DFT results

## AlGaN$_{2}$ (aluminum gallium nitride) (space group R$\bar{3}$m, #166)
DFT (r2SCAN) results
volume per atom: 9 Å³ per atom

## V2Se5 (space group Pmmn)
r2SCAN+D3(BJ) results
volume per atom: 28 Å³ per atom

## Li-Mg-Ru-Zn compound Li$_{3}$MgRu$_{4}$Zn$_{4}$ (space group Cm, #8)
DFT-PBEsol results
volume per atom: 13 Å³ per atom

## MgCdHg$_{2}$Se$_{4}$ (magnesium cadmium mercury selenide) (space group P3m1, #156), P3m1-type order, 30% pairs of dissimilar atoms
DFT (r2SCAN) results
volume per atom: 29 Å³ per atom

## In$_{5}$N$_{2}$As$_{3}$ (space group R3m, #160)
DFT-PBEsol results
volume per atom: 23 Å³ per atom

## RbPbCl$_{3}$ (rubidium lead chloride) (space group I4/mcm, #140)
hybrid DFT (HSE06) results
volume per atom: 35 Å³ per atom

## MgSiS$_{3}$ (space group C2/c, #15)
DFT (r2SCAN) results
volume per atom: 20 Å³ per atom

## Mg3GaSn4 (space group Pmmm)
DFT-PBEsol results
volume per atom: 23 Å³ per atom

## β-FeSi$_{2}$, -3% (100) biaxial strain
PET-MAD-S 1.6 (machine-learned potential) results
volume per atom: 12 Å³ per atom
experiment: unstrained FeSi2 (Cmce): volume 12.54 Å³/atom (diffraction)

## GeC (space group P3m1, #156), -2% (0001) biaxial strain
rev-vdW-DF2 results
volume per atom: 12 Å³ per atom

## CuCrTe2 (space group R-3m), at 2 GPa
DFT-PBEsol results
volume per atom: 25 Å³ per atom

## MoS$_{2}$ (molybdenum sulfide) (space group R$\bar{3}$m, #166)
rev-vdW-DF2 results
volume per atom: 18 Å³ per atom
experiment: MoS2 (R3m): volume 17.61 Å³/atom (diffraction)

## In2Al5P5As2 (space group R3m)
DFT-PBEsol results
volume per atom: 23 Å³ per atom

## TiWN$_{2}$ (titanium tungsten nitride) (space group P3m1, #156), +0.8% uniaxial strain parallel to [1$\bar{1}$00]
MACE-MPA-0 (machine-learned potential) results
remark: doubtful: it relaxed to a cell whose proportions differ from the given one's by over 8%
volume per atom: 12 Å³ per atom

## Ag-Cu-Co-Sn compound AgCu$_{4}$CoSn$_{2}$ (space group Pmm2, #25), -1% (010) biaxial strain
SevenNet-l3i5 (machine-learned potential) results
volume per atom: 15 Å³ per atom

## Mg3La4Sn (space group R-3m)
MS-PBEl results
volume per atom: 31 Å³ per atom